Calculated properties

crystal	space group	case	method	remark	mean electron effective mass [m_e]	observed
Sr4PtO6	R-3c	-	DFT (PBEsol)	doubtful	2.23	-
orthorhombic ordered In0.75Ga0.25P	Amm2, #38	+1.5% biaxial strain in the (001) plane, other dimensions held	GLLB-SC	-	0.09	-
rhombohedral BGaP2	R3m, #160	-	DFT (PBE)	-	0.33	-
monoclinic ordered Mg0.25Zn0.75O	Pm, #6	-0.75% biaxial strain in the (010) plane	PBEsol+D3	-	0.20	-
wurtzite AlN	P6_3mc, #186	+1% uniaxial strain along [0001], other dimensions held	DFT (PBE)	-	0.30	-
orthorhombic O3Sn2Zn	Cmm2, #35	-	PBE+D3	-	0.49	-
rhombohedral ordered In1.5Ga0.5O3	R32, #155	+2.25% biaxial strain in the (10-10) plane, other dimensions held	DFT (PBEsol)	-	0.14	-
spinel Sn3N4	Fd-3m	at 12 GPa	DFT-LDA	-	0.16	-
rhombohedral C7Si6Sn	R3m, #160	-	LAK	-	0.41	-
WMoO6	Fm-3m	-	DFT (PBE)	doubtful: the gap is so narrow that the bands may be inverted	0.22	-
gamma-Ge3N4	-	at 6 GPa	DFT (PBEsol)	-	0.38	-
6H-CSi	-	+1% uniaxial strain along [11-20]	DFT (PBE)	doubtful: the k-points may have missed a band edge, or a crossing of bands	0.50	unstrained CSi (6H, P63mc): electron mass 0.69 m_e
hexagonal I3Sb	P6_3, #173	-	GLLB-SC	-	0.50	-
monoclinic CO8Si3	C2, #5	-	DFT (PBE)	-	0.53	-
monoclinic Ba4InNbO8	C2/m, #12	-	DFT (PBE)	doubtful	2.21	-
trigonal ordered GaSe0.5S0.5	P3m1, #156	-	r2SCAN+rVV10	doubtful	0.18	-
Sr3As4	Fdd2	on the lattice of Sr3P4	DFT (PBEsol)	-	0.28	-
Ca4PdO6	R-3c	-3.6% biaxial strain in the (0001) plane	LAK	-	1.71	-
cubic Br6GeK2	Fm-3m, #225	-	LAK	-	0.34	-
monoclinic ordered Pb3HgS1.5Se2.5	Pm, #6	-	r2SCAN meta-GGA	-	0.20	-
wurtzite ZnS	P63mc	+3% uniaxial strain along [1-100]	DFT (PBE)	-	0.17	unstrained ZnS (P63mc): electron mass 0.28 m_e (experimental value quoted from Madelung's 1992 compilation)
PbZrO3	I4/m	on the lattice of PbTiO3	r2SCAN+rVV10	-	0.36	-
monoclinic GeRb2Se3	C2/m, #12	-0.8% uniaxial strain along [001]	DFT-LDA	-	0.89	-
Mo2SSe3	-	sheet, -1.5% biaxial strain in its plane	GFN1-xTB (tight binding)	-	0.62	-
orthorhombic ordered SrZr0.5Hf0.5O3	Pmm2, #25	-	DFT (PBE)	-	0.61	-
cubic FK3Te	Pm-3m, #221	+2.4% biaxial strain in the (001) plane	PBE+D3(BJ)	-	0.28	-
Sr2HfSnO6	P4/mmm	-	rVV10	-	0.31	-
cubic ordered Ge0.5Sn0.5O2	F-43m, #216	-	r2SCAN meta-GGA	-	0.32	-
cubic AgBr6K2Sb	Fm-3m, #225	-	rVV10	-	0.26	-
tetragonal Al2As2InP	I-4m2, #119	-	GLLB-SC	-	0.15	-
PbMg3S4	R3m	at 3 GPa	r2SCAN meta-GGA	-	0.80	-
monoclinic ordered In0.6Al0.4P0.6As0.4	Cm, #8	+1.5% biaxial strain in the (001) plane	DFT (PBEsol)	-	0.07	-